RPBE against the same mixture run on tetragonal GaAgPd2 (P4/mmm), compare: mixture finished: RPBE reaction energy for formation from the competing phases = 36 meV atom⁻¹
DFT-PBE run on tetragonal TiScSb (I4/mmm) finished: compression modulus = 91 GPa
DFT-r2SCAN run on tetragonal IrLi4O5 (I4/m) finished: cell volume per atom = 8.6 Å³ per atom
r²SCANh run on orthorhombic calcium hafnium oxide (CaHfO3) (Cmcm) finished: cell volume per atom = 12.4 Å³ per atom
DFT-r2SCAN run on monoclinic Ba3PBr3 (P21/m) finished: modulus of rigidity = 12 GPa, E-modulus = 31 GPa
DFT-PBE run on orthorhombic AuLa (Pnma) finished: cell volume per atom = 27.9 Å³ per atom
r²SCAN+rVV10 run on monoclinic RbSb2O5F (Cm) finished: cell volume per atom = 16.9 Å³ per atom
DFT-PBE run on tetragonal Os2Re2YB4 (P-4) finished: formation energy = -0.36 eV atom⁻¹
DFT-r2SCAN run on hexagonal PtCeSi (P-6m2) (remark: the magnetic order is undecided) finished: net magnetization = 0.25 μ_B/atom
DFT-PBE run on tetragonal GaMn2La2Ge3 (I-4m2) finished: site magnetic moment (max.) = 3.05 Bohr magnetons, saturation magnetisation μ_0M_s = 0.00 T, abs((N_↑ − N_↓)/(N_↑ + N_↓)) at EF = 0.0 %, energetic preference for ferromagnetism over the lowest-lying alternative ordering = -85 meV per magnetic atom
DFT-r2SCAN run on trigonal Al3Rh2 (P-3m1) finished: D_calc = 6.24 g/cm³, cohesive energy Ec = 5.22 eV atom⁻¹, DOS at the Fermi level = 0.602 per eV per atom
DFT-HSE06 run on BaCo2OS2 (Pmmn) finished: theoretical direct band gap = 3.41 eV
r²SCAN+U+rVV10 run on CsCoCl3 (Pm-3m) finished: cell volume per atom = 24.5 Å³ per atom; vs measured: CsCoCl3 (P63/mmc): volume 27.09 Å³/atom (diffraction)
DFT-r2SCAN run on orthorhombic Pt2PaLu (Amm2) finished: cell volume per atom = 21.4 Å³ per atom
r²SCANh run on rhombohedral TaCd2LuO6 (R-3) finished: theoretical direct band gap = 3.97 eV, D_calc = 8.78 g/cm³, E_compound − E_competing phases = 32 meV atom⁻¹
DFT-r2SCAN run on CaSiN2 (Pna21) finished: formation energy = -1.43 eV atom⁻¹
DFT-PBE run on tetragonal CoGeAsO6 (P42nm), no spin finished: compression modulus = 212 GPa
DFT-r2SCAN run on K2Ga3Te4 (C2/m) finished: cell volume per atom = 34.5 Å³ per atom
r²SCAN+rVV10 run on rhombohedral Fr2IBr5 (R-3m) finished: formation energy = -1.09 eV atom⁻¹
r²SCAN+rVV10 run on rhombohedral ReCu2Cl6 (R-3) finished: D_calc = 4.59 g/cm³, E_compound − E_competing phases = 25 meV atom⁻¹, cohesive energy Ec = 3.48 eV atom⁻¹
DFT-r2SCAN run on triclinic PrBS3 (P-1) finished: formation energy = -1.41 eV atom⁻¹
rev-vdW-DF2 run on KAgSe (P4/nmm) finished: theoretical bandgap energy = 0.41 eV
DFT-r2SCAN run on monoclinic Fe2TlSe2 (C2/m) finished: site magnetic moment (max.) = 3.12 Bohr magnetons, saturation magnetisation μ_0M_s = 0.00 T, energetic preference for ferromagnetism over the lowest-lying alternative ordering = -78.7 meV per magnetic atom
DFT-r2SCAN run on CsVMo2O8 (P-3m1) finished: cell volume per atom = 18.8 Å³ per atom; vs measured: volume 18.45 Å³/atom (diffraction)
DD-r²SCANH run on tetragonal lithium calcium orthosilicate (Li2CaSiO4) (I-42m) finished: DD-r2SCANH minimum direct gap minus fundamental gap = 0.49 eV
DFT-r2SCAN run on tetragonal RhFe6As (I4/mmm) finished: cell volume per atom = 12.7 Å³ per atom
DFT-PBE run on trigonal Yb2SrF6 (P-3m1) finished: formation energy = -3.74 eV atom⁻¹
DFT-r2SCAN run on cubic MnBeRb2F6 (Fm-3m) finished: site magnetic moment (max.) = 4.29 Bohr magnetons, saturation magnetisation μ_0M_s = 0.00 T, energetic preference for ferromagnetism over the lowest-lying alternative ordering = -1 meV per magnetic atom
DFT-r2SCAN run on cubic NiCoP (F-43m) finished: net magnetization = 0.00 μ_B/atom
DFT-PBE run on hexagonal Be2Pd3Np (P6/mmm) finished: D_calc = 10.51 g/cm³, E_compound − E_competing phases = 75 meV atom⁻¹, cohesive energy Ec = 4.38 eV atom⁻¹, DOS at the Fermi level = 1.01 per eV per atom
DFT-r2SCAN run on orthorhombic HfMg2Se4 (Imma) finished: net magnetization = 0.00 μ_B/atom
r²SCAN+U run on monoclinic MnNi3Cl8 (P2/m) finished: formation energy = -1.19 eV atom⁻¹